First-principles data

tetragonal RbPbI2Br [P4/mmm, No. 123] by PBE0@PBE → calculated band gap 2.74 eV
tetragonal BaFe2As2 [I4/mmm] by DFT (PBE) (remark: doubtful) → volume 19.9 Å³ per atom [expt.: volume = 20.43 Å³/atom (293 K, diffraction)]
orthorhombic Cs2Au2I3Cl3 [Fmm2, No. 42], uniaxial strain ε = -1.2% along [001] by DFT (PBE) (remark: doubtful) → energy relative to the unstrained cell 0.316 meV/atom
monoclinic ordered Ge0.5Si2.5N4 [Pm, No. 6], (100) biaxial strain, ε∥ = -3.6%, ε⊥ = 0 by DFT-LDA → calculated band gap 4.33 eV
tetragonal TiHfCN [P4/mmm, No. 123], +1% equibiaxial strain in (001) by DFT (PBE) → strain normal to the (001) plane -0.430 %
B1 ZnO by rigid-ion Morse (force field) → highest zone-centre vibration of the computed cell 724.2 cm⁻¹
cubic LiCoGa2 [Fm-3m, No. 225] by r2SCAN meta-GGA → calculated band gap 0.00 eV
GeSi4C7 [P-6], +2.25% shear strain between [11-20] and [1-100] by HSE06@PBE → calculated smallest direct gap 0.779 eV
InSn [Cmme] by DFT (PBEsol) → calculated band gap 0.00 eV [expt.: InSn (phase not stated): band gap = 0 eV (a metal, no gap)]
Al8Te2Se5S [Pm], +3% uniaxial strain along [100] by PBE+D3(BJ) → calculated smallest direct gap 1.053 eV
triclinic YCoFeO4 [P-1, No. 2] by r2SCAN meta-GGA → largest spin moment on one atom 4.000 μB
rhombohedral ordered Mg0.4Zn0.6O [R3m, No. 160], under 8 GPa pressure by DFT (PBE) → lattice constant a 3.210 Å, lattice constant c 39.05 Å, density 4.642 g/cm³, mean distance to the nearest neighbour 1.956 Å, shortest distance from Mg to its first shell of neighbours 1.947 Å, longest distance from Mg to its first shell of neighbours 1.952 Å